At the HSE06 level, 2H-silver gallate (P63/mmc, no. 194) shows a mass density of 7.199 g/cm^3, a mean nearest-neighbor separation of 2.025 Å, a lattice parameter along the a axis of 3.003 Å, a lattice parameter c of 12.38 Å and an average distance from Ga to its 6 nearest neighbors of 2.001 Å.

At the RPA@r2SCAN level, cubic RuGe (Pm-3m, no. 221) shows a formation energy per atom of -0.24 eV per atom.

According to r2SCAN, rhombohedral Cu3Ni3C2 (R32, no. 155) (1/1 superlattice) has a formation energy per atom of 0.28 eV per atom.

At the r2SCAN+D3(BJ) level, a free-standing 2D crystal of Ca2In2S5 (parallel-stacked bilayer, S on top of In) shows an interlayer binding energy of the bilayer of 0.279 J/m^2.

According to rSCAN, In2Ga2P2AsSb (C2) (1 + 1 superlattice) has a cell volume per atom of 25.6 Å³/atom.

According to PBEsol, rhombohedral CoPdMnNi (R3m, no. 160) (1/1 superlattice) (remark: doubtful) has a cell volume per atom of 11.5 Å³/atom.

According to HSE12s, monoclinic CaAu2Sn2 (C2/m, no. 12) has a cell volume per atom of 24.6 Å³/atom.

At the WC level, B4 magnesium monosulfide shows a cell volume per atom of 23.2 Å³/atom. Measurements on MgS (Fm-3m) find a volume of 17.61 Å³/atom (diffraction).